PET-OMat-S (machine-learned potential) gives monoclinic Pt₂HfSi (space group P2₁/m, #11) (remark: doubtful: it relaxed to a cell whose proportions differ from the given one's by over 8%) a mean atomic volume of 17.4 Å^3/atom.

GGA-PBE predicts that tetragonal Sr₂SbNbO₆ (space group P4/mmm, #123) has a C33 of 216.7 GPa and a C44 of 20.31 GPa.

CHGNet 0.3.0 (machine-learned potential) predicts that orthorhombic TiNiSi (space group Pnma) (-2% biaxial strain in the (001) plane) has a mean atomic volume of 13.1 Å^3/atom. When unstrained TiNiSi (Pnma) is measured, the volume is 13.19 Å³/atom (diffraction).

GW (G0W0@PBE) gives wurtzite SnC (space group P63mc) a calculated direct band gap of 1.339 eV.

PW91 gives kieserite (MgH₂SO₅) (remark: doubtful: it includes the strain energy of another functional's geometry) a formation enthalpy of -1.68 eV atom⁻¹. When it is measured, the formation enthalpy is -382.9 kcal/mol (298 K, crystalline).

optB88-vdW predicts that monoclinic W₂Mo₂SeTe₇ (space group Pm, #6) (-2% isotropic strain within the (001) plane) has a mean density of states in a window of roughly ±0.4 eV centred on E_F of 0.315 states/eV per atom.

HSE06 hybrid DFT gives CdMnTe2 (space group Cm) (-1.5% uniaxial strain along [100]) a magnetic moment of 0.00 μB/atom.

rev-vdW-DF2 predicts that trigonal Mo₄S₄SeTe₃ (space group P3m1, #156) (+0.5% isotropic strain within the (0001) plane) has an a-axis lattice constant of 3.337 Å, a unit-cell parameter c of 26.08 Å, a theoretical density of 6.430 g cm⁻³, a mean distance to the closest neighbouring atom of 2.514 Å, a minimum first-shell coordination distance d_min of S of 2.428 Å and a longest S–neighbour distance in the first coordination sphere of 2.441 Å.

GGA-PBEsol predicts that tetragonal In₂BAlN₄ (space group I-4, #82) has a calculated VBM–CBM gap of 1.43 eV.

DFT-LDA predicts that trigonal PbVCSn (space group P3m1, #156) has a magnetic moment of 0.34 μB/atom.

PET-MAD-S 1.6 (machine-learned potential) gives hexagonal Re (space group P6₃/mmc, #194) (ε_[0001] = +1%, uniaxial) a lowest optical-branch frequency at the BZ center (negative for an imaginary mode) of 79.31 cm^-1.

HSE06 hybrid DFT gives a 2D form of MoS₂ (uniaxial Δa/a_0 = +3%, with a the shortest lattice vector) a calculated direct band gap of 2.006 eV.

HSE06 hybrid DFT predicts that Mg2TiSiO6 (space group R3) has a calculated direct band gap of 5.259 eV.

PET-OMAD-S (machine-learned potential) predicts that Hf3SnO8 (space group Pmm2) (+1% uniaxial strain along [100]) has a mean atomic volume of 11.1 Å^3/atom.

r2SCAN meta-GGA predicts that NbTaSi2 (space group P4/mmm) has a mean atomic volume of 16.9 Å^3/atom.

GGA-PBE gives tetragonal CsBaClBr₂ (space group P4/mmm, #123) (at the lattice parameters of CsPbClBr₂) a modulus of rigidity (Hill average) of 8.17 GPa, a VRH-averaged elastic modulus E of 22.52 GPa, a C11 of 72.29 GPa, a C12 of 8.83 GPa and a C13 of 9.71 GPa.